Simulation summary

CaZnO2 (space group Pnma), (001) surface, 10.7 Å film; TM; ionization energy: 5.9 eV
BiMoF6 (space group R-3, #148), (10-10) facet, 4.9 Å thick layer; HISS; ionization energy: 7.2 eV
Nb6NiAu (space group Pm-3), Co substituting for Ni, 1 in 4; r2SCAN; unit-cell edge length a: 5.146 Å; mean dopant–neighbour distance over the 12 closest atoms: 2.857 Å; ΔV_atom/V_atom: -0.088 %
Zn3Rh2IrZr3 (space group P-62m, #189), (10-10) facet, 12.6 Å thick layer; PBEsol; E_surf: 2.0 J m-2
PdAuSn4 (space group P4/mmm); AM05 (remark: doubtful: it includes the strain energy of another functional's geometry); formation enthalpy: -0.3 eV per atom
TaS2 (space group R-3m); rev-vdW-DF2; density of electronic states g(E) within roughly 0.4 eV on either side of the Fermi level: 0.465 states/eV per atom
Rh4TiMg3 (space group P4/mmm, #123), point defect Ti_Mg× (site 2 of 3), pure-element reservoirs, 32-atom supercell; PET-MAD-S 1.6 (machine-learned potential); formation energy E_f: -1.6 eV
Pt2TaMg, (110)-oriented film, ca. 12 Å thick, outermost magnesium exchanged for indium; MS-PBEl; work function Φ: 4.6 eV
ZrSiO4 (zirconium silicate) (space group I41/amd, #141), point defect Na_Si, substituted fraction x = 1/6; HSE06; theoretical largest gap near E_F: 2.567 eV; theoretical energy separation between the highest filled and lowest empty states: 0.000 eV; total spin moment per cell: 3 Bohr magnetons; largest single-site spin moment (m_max): 0.828 Bohr magnetons; vs expt.: undoped ZrSiO4 (I41/amd): band gap = 7.1 eV (estimate from synchrotron-excited luminescence spectra)
Pd8CdTe6 (space group Pm, #6), intermediate defect pair; PET-OMat-S (machine-learned potential); pairwise interaction energy ΔE_int (positive = repulsive): -0.003 eV
InBi (indium bismuthide) (space group P4/nmm, #129), (101) facet, 6.9 Å thick layer; vdW-DF3-opt1 (remark: doubtful: it includes the strain energy of another functional's geometry); E_surf: 0.4 J m-2
Hf3SrN4 (space group P63/mmc, #194), point defect P_N (6-fold site), substituted fraction x = 1/24; MACE-MPA-0 (machine-learned potential); substitution energy E_sub: 2.2 eV
Rb2PdBr4Cl2 (space group I4/mmm); r2SCAN+rVV10; volume: 29 A^3/atom
YbLaSe2S (space group Cmc21, #36); HSE06 (remark: 4f levels left out); theoretical E_g: 1.3 eV
MoZrN (space group P4/nmm, #129); r2SCAN-L; density of electronic states g(E) within roughly 0.2 eV on either side of the Fermi level: 0.424 states/eV per atom
LiGeBiTe3 (space group P3m1, #156); r2SCAN; unit-cell edge length a: 4.319 Å; c-axis length: 10.79 Å